L12 AuCu3, at 16 GPa; EAM (force field); volume per atom 12 A^3/atom [lab value: AuCu3 (Pm-3m) at ambient pressure: volume = 13.08 Å³/atom (diffraction)]
YSc6InN8 (space group Pm); DFT (LDA); lattice parameter a 6.371 Å; cell parameter along the b axis 3.194 Å; lattice parameter c 9.036 Å; mass density 5.288 g/cm^3; avg. NN distance r_NN 2.203 Å; angle β between the conventional lattice vectors a and c 90.21 °
CsTlTiF6 (space group #156); DFT (PBEsol); volume per atom 18 A^3/atom
NbSTe, nanosheet, on the lattice of PtSTe; DFT (PBEsol) (remark: doubtful); mean distance between the niobium site and the 3 closest atoms 2.478 Å
PbCaHf2O6 (space group #123), at 3 GPa; LAK; volume per atom 14 A^3/atom
ordered Sn0.75Ge0.25O2 (space group #121), +2.4% biaxial strain in the (001) plane; DFT (PBEsol); relative change in the (001) interplanar spacing -2.075 %
BaTiPt4 (space group F-43m); DFT (PBEsol); formation enthalpy -0.3 eV atom⁻¹
ordered Al0.5Ga0.5P0.5As0.5 (space group #115); GFN1-xTB (tight binding); volume per atom 22 A^3/atom
Fe2CoPtNi4 (space group Pmm2), +3% uniaxial strain along [010]; DFT (PBEsol); lattice parameter a 3.529 Å; cell parameter along the b axis 3.714 Å; lattice parameter c 6.949 Å; mass density 10.95 g/cm^3; avg. NN distance r_NN 2.446 Å; shortest center-to-vertex distance in the Pt coordination polyhedron 2.533 Å
Pb2ScNbO6 (space group Amm2), +0.5% uniaxial strain along [100]; PET-OMAD-S+D3(BJ) (machine-learned potential); ΔE vs. the undeformed cell 0.206 meV per atom; uniaxial normal stress (compression negative) 0.967 GPa
GeBiSbSe4 (space group I-4m2); DFT (PBEsol); lattice parameter a 5.706 Å; lattice parameter c 11.27 Å; mass density 6.508 g/cm^3; avg. NN distance r_NN 2.794 Å; shortest center-to-vertex distance in the Sb coordination polyhedron 2.842 Å; maximum distance from Sb to its first-shell neighbors 2.855 Å
Ba2BiTaSe6 (space group #225); HSE06@PBE; computed band gap 1.4 eV
PtPd3Si4 (space group #6); DFT (r2SCAN); shortest center-to-vertex distance in the Si coordination polyhedron 2.415 Å; maximum distance from Si to its first-shell neighbors 2.805 Å
1T-nickel ditelluride; PBE+D3(BJ); DOS within ~0.2 eV of E_F 0.533 states/eV per atom; average Fermi velocity 6.173 10⁵ m/s; direction-averaged Drude plasma frequency 5.471 eV; ab-plane unscreened plasma frequency 5.551 eV; c-axis Drude plasma frequency 5.307 eV; orientation-averaged ρλ product 12.22 10⁻¹⁶ Ω m²
Fe4Co3Ni (space group Pmm2); DFT (PBE) (remark: doubtful: it includes the strain energy of another functional's geometry); formation enthalpy 0.1 eV atom⁻¹
Fe2CoPd (space group #65), +2% biaxial strain in the (010) plane, other dimensions held; DFT (PBEsol) (remark: doubtful); ΔE vs. the undeformed cell 11.38 meV per atom